PBE0 run on CsCl-type cesium bromide finished: theoretical VBM–CBM gap = 6.54 eV [experiment: band gap = 7.18 eV]
PBE+U run on La2Ag2Hf3O10 in I4/mmm (remark: doubtful) finished: hole eff. mass (directional harmonic avg.) = 2.453 m_0
DFT (PBEsol) run on PtNiAl3 in P3m1, -1.5% (11-20) biaxial strain finished: ε⊥ (normal to the (11-20) plane) = 1.138 %
DFT-LDA run on CsSnI2Br in P4/mmm, +2.4% (001) biaxial strain (remark: without LO-TO splitting) finished: highest phonon wavenumber at q = 0 (without LO–TO splitting) = 69 cm⁻¹
WC run on Au5Pd3Sn8 in P-3m1, +1.5% (0001) biaxial strain finished: theoretical VBM–CBM gap = 0.00 eV
DFT-LDA run on Ga4Sb3As in P-43m finished: volume per atom = 26.4 A^3/atom
HSE06 hybrid DFT run on CuBiTeCl2 in Cmcm finished: theoretical Eg (direct) = 2.142 eV
PBE+U run on Nb2CrO6 in P42/mnm finished: lattice parameter a = 4.781 Å, c lattice constant = 9.272 Å
DFT (PBEsol) run on Fe2Ni in Cmme finished: volume per atom = 10.8 A^3/atom
r2SCAN meta-GGA run on Cd4SSe2Te in P3m1, +0.5% biaxial strain in the (0001) plane finished: elastic strain energy = 0.229 meV per atom, ⟨σ∥⟩ (tension positive) = 0.392 GPa
GFN1-xTB (tight binding) run on NbW2MoSe8 in Pmm2, uniaxial strain ∥ [001]: -1% (remark: doubtful: the average over energy may be far from the value at the Fermi level itself, and can even change the other way) finished: electronic density of states near the Fermi level (within about 0.4 eV) = 0.302 states/eV per atom
r2SCAN meta-GGA run on IrPdNi2Si4 in Pm finished: electronic density of states near the Fermi level (within about 0.2 eV) = 0.226 states/eV per atom
DFT (PBE) run on CeOSe in F-43m, on the lattice of CeOS finished: mean nearest-neighbour (NN) spacing = 2.646 Å, ⟨d⟩ from the Se site to its 4 NNs = 2.646 Å
PET-OMAD-S (machine-learned potential) run on Cd3HgSe4 in P-43m finished: bulk elastic modulus = 51 GPa
PET-OMAD-S (machine-learned potential) run on TaVN2 in P-6, +2% (0001) biaxial strain finished: elastic strain energy = 16.30 meV per atom, ⟨σ∥⟩ (tension positive) = 12.33 GPa
DFT (PBE) run on Cu4CoNiSn2 in Amm2 finished: volume per atom = 13.9 A^3/atom
DFT (PBEsol) run on Li2GaAlO4 in C2/m, +3% biaxial strain in the (010) plane finished: effective mass of electrons = 0.44 m_0
rSCAN run on 2H-silver (remark: doubtful) finished: average Fermi velocity = 13.40 10⁵ m/s
DFT (PBEsol) run on Ga4PSb3 in Pmm2, on the lattice of In4PSb3 finished: bulk elastic modulus = 18 GPa
r²SCAN+D3(BJ) run on Ga2TeSe in P-6m2, under 1 GPa finished: lowest zone-centre optic mode frequency (negative when imaginary) = 22.88 cm⁻¹
DFT (PBEsol) run on smithsonite (zinc carbonate) finished: low-frequency dielectric constant = 9.9 [experiment: static permittivity = 9.58 (powder, coaxial line at 900 MHz)]
DFT (PBEsol) run on As3GaN4 in P3m1 finished: volume per atom = 16.1 A^3/atom
HSE06 hybrid DFT run on GeSi5 in C2/m finished: theoretical Eg (direct) = 1.280 eV
RPBE run on In2AlN3 in Cmc2_1, uniaxial strain ∥ [010]: -1% finished: elastic strain energy = 0.803 meV per atom, uniaxial tensile stress (negative in compression) = -1.791 GPa